| formula | symmetry | case | experiment | method | calculated smallest direct gap [eV] |
|---|---|---|---|---|---|
| Mo2S2SeTe | Pm | sheet, 1 layer | - | HSE06@PBE | 2.043 |
| trigonal ordered ZnS0.5Se0.5 | P3m1 | - | - | GGA-PBE | 1.562 |
| MgZnSe2 | R3m | (11-20) surface, 8.2 Å film | - | HSE06@PBE | 3.246 |
| trigonal WSSe | P-3m1 | 2D sheet, 2L | WSSe (alloy, P63/mmc): optical gap = 1.77 eV (1 layer, micro-photoluminescence peak) | DFT-LDA | 1.855 |
| monoclinic GeSiN2O (010) | Cm | 9.0 Å thick layer | - | HSE | 3.283 |
| orthorhombic P2Te3 | Pnma | - | - | GGA-PBEsol | 0.438 |
| Mg2ZnO3 | P-3m1 | (10-10) surface, 7.8 Å film | - | HSE | 1.177 |
| monoclinic AlBN2 (010) | Cm | 6.7 Å thick layer | - | optB88-vdW | 2.070 |
| SnSi2 | I-4m2 | - | - | DFT-LDA | 0.265 |
| scheelite-type YAsO4 (001) | I4_1/a | 11.1 Å thick layer | - | HSE06@PBE | 5.834 |
| trigonal ordered PtSe0.25S1.75 | P3m1 | - | - | r2SCAN+D3(BJ) | 0.950 |
| rhombohedral CdCl2 | R-3m | 2D sheet, 2L | bulk CdCl2 (R-3m): band gap = 6.4 eV (single crystal, near-normal-incidence reflectance) | LDA (VWN) | 3.462 |